Formula, Space group, Theory, Remark, Result, lab value
tetragonal MnBeSi, "P4/nmm, no. 129", r2SCAN+rVV10, -, highest magnetic moment on any atom 2.29 μB; magnetic polarization J 0.00 T; absolute value of the spin polarization at EF 0.0 %; energy gain of the FM state over the most stable alternative spin configuration -60 meV per magnetic atom, -
monoclinic Li2CoGeO4, "Pc, no. 7", PBE, -, highest magnetic moment on any atom 2.34 μB; magnetic polarization J 0.00 T; energy gain of the FM state over the most stable alternative spin configuration -4 meV per magnetic atom, -
RbAgScF6, I-4m2, r2SCAN+rVV10, the magnetic order is undecided, highest magnetic moment on any atom 0.63 μB; magnetic polarization J 0.08 T; energy gain of the FM state over the most stable alternative spin configuration 0.0 meV per magnetic atom, -
LaMnO3, Imma, r2SCAN, -, highest magnetic moment on any atom 3.39 μB; magnetic polarization J 0.78 T; absolute value of the spin polarization at EF 100 %; energy gain of the FM state over the most stable alternative spin configuration 25 meV per magnetic atom, LaMnO3 (Pnma): ordered moment = 3.7 μB (for Mn)
EuRh2Sn, Cmcm, PBE, -, highest magnetic moment on any atom 6.57 μB; magnetic polarization J 0.95 T; absolute value of the spin polarization at EF 51 %; energy gain of the FM state over the most stable alternative spin configuration 0.0 meV per magnetic atom, -
tetragonal Tl2VBr4F2, "I4/mmm, no. 139", r2SCAN+rVV10, -, highest magnetic moment on any atom 0.72 μB; magnetic polarization J 0.00 T; energy gain of the FM state over the most stable alternative spin configuration -1 meV per magnetic atom, -
ScFe6Ge6, P6/mmm, r2SCAN, -, highest magnetic moment on any atom 2.52 μB; magnetic polarization J 0.00 T; absolute value of the spin polarization at EF 0.0 %; energy gain of the FM state over the most stable alternative spin configuration -24 meV per magnetic atom, "ordered moment = 1.52 μB (for Fe, 2 K, powder neutron diffraction)"
MnPtBe2, Fm-3m, r2SCAN, -, highest magnetic moment on any atom 3.49 μB; magnetic polarization J 0.92 T; absolute value of the spin polarization at EF 38 %; energy gain of the FM state over the most stable alternative spin configuration 172.4 meV per magnetic atom, -